{"formula": "Ti2CO", "sg": "P4/mmm", "xc": "HSE06", "DOS within ~0.2 eV of EF [states/eV per atom]": 0.349, "average band velocity magnitude at EF [10⁵ m/s]": 7.206}
{"formula": "TiMo2", "sg": "Fd-3m", "xc": "r2SCAN", "DOS within ~0.2 eV of EF [states/eV per atom]": 0.534, "isotropically averaged Drude plasma energy [eV]": 4.987, "orientation-averaged ρλ product [10⁻¹⁶ Ω m²]": 12.10}
{"formula": "As2 V1 Zr1", "sg": "P63mc, hexagonal", "case": "with the lattice vectors of ZrTiAs2", "xc": "r2SCAN", "DOS within ~0.2 eV of EF [states/eV per atom]": 0.703, "spin polarisation of the electronic states near the Fermi level [%]": 42.81, "highest spin moment of any atom [Bohr magnetons]": 2.126}
{"formula": "Fe1 Pt2 Zn1", "sg": "P4/mmm, tetragonal", "xc": "PBEsol", "DOS within ~0.2 eV of EF [states/eV per atom]": 0.466, "average band velocity magnitude at EF [10⁵ m/s]": 5.798, "spin polarisation of the electronic states near the Fermi level [%]": -36.71, "GH [GPa]": 90.41, "modulus of elasticity (Hill average) [GPa]": 238.1, "second-order elastic constant C11 [GPa]": 375.1}
{"formula": "In1 Sn1 Ti1", "sg": "Cmcm, orthorhombic", "xc": "HSE12s", "remark": "doubtful: the k-mesh, or the interpolation on it, may be too coarse", "DOS within ~0.2 eV of EF [states/eV per atom]": 0.352}
{"formula": "Ni5Sb", "sg": "Cmmm", "xc": "r2SCAN+rVV10", "DOS within ~0.2 eV of EF [states/eV per atom]": 1.203}
{"formula": "Sr3Fe2O5", "sg": "Immm", "case": "at 4 GPa", "xc": "vdW-DF-C09", "DOS within ~0.2 eV of EF [states/eV per atom]": 0.519, "spin polarisation of the electronic states near the Fermi level [%]": -63.84, "highest spin moment of any atom [Bohr magnetons]": 2.689, "experiment": "Sr3Fe2O5 (Immm): ordered moment 2.76 μB (for Fe, at 1.4 K, by neutron diffraction, on a powder)"}
{"formula": "Pt8 Ti1", "sg": "I4/mmm, tetragonal", "xc": "PBEsol", "DOS within ~0.2 eV of EF [states/eV per atom]": 0.903}
{"formula": "Cd3 Pt1", "sg": "Pmmm, orthorhombic", "case": "with the lattice vectors of PtAu3", "xc": "HSE06", "DOS within ~0.2 eV of EF [states/eV per atom]": 0.240, "average band velocity magnitude at EF [10⁵ m/s]": 12.45}
{"formula": "TaWMoRh", "sg": "P4mm", "xc": "HSE06", "DOS within ~0.2 eV of EF [states/eV per atom]": 0.715, "average band velocity magnitude at EF [10⁵ m/s]": 4.093}
{"formula": "Ni5 Ti1", "sg": "Cmmm, orthorhombic", "case": "-3% uniaxial strain parallel to [001]", "xc": "r2SCAN", "DOS within ~0.2 eV of EF [states/eV per atom]": 1.020, "strain energy Es [meV atom⁻¹]": 4.728, "tension-positive uniaxial stress [GPa]": -4.484}
{"formula": "LaRuRhP2", "sg": "I-4m2", "xc": "r2SCAN", "DOS within ~0.2 eV of EF [states/eV per atom]": 0.374, "isotropically averaged Drude plasma energy [eV]": 3.933, "ab-plane unscreened plasma frequency [eV]": 3.827, "Drude ħω_p (c-axis component) [eV]": 4.136, "orientation-averaged ρλ product [10⁻¹⁶ Ω m²]": 18.34, "in-plane ρλ product [10⁻¹⁶ Ω m²]": 20.27}